Calculated properties

PtPdTl [C2/m, #12] by PBEsol → mean atomic volume 17.0 Å³/atom
NaVOCl4 [C2] by rVV10 → mean atomic volume 21.1 Å³/atom
Cu$_{3}$VSe$_{3}$Te [R3m, #160] by optB88-vdW → mean atomic volume 23.4 Å³/atom
RuO4 [I-42m], at 6 GPa by r2SCAN+D3(BJ) → mean atomic volume 12.2 Å³/atom
CaZrSb$_{2}$ [Cm, #8] by PBEsol → mean atomic volume 27.5 Å³/atom
InAlPAs [Cc, #9] by HSE06 → mean atomic volume 24.1 Å³/atom
monoclinic diarsenic tritelluride, (001) in-plane biaxial strain of -2% by rVV10 → mean atomic volume 29.7 Å³/atom; vs observed: unstrained As2Te3 (C2/m): volume 28.25 Å³/atom (diffraction)
Au$_{2}$PSe$_{4}$ [I$\bar{4}$2m, #121] by r2SCAN → mean atomic volume 25.4 Å³/atom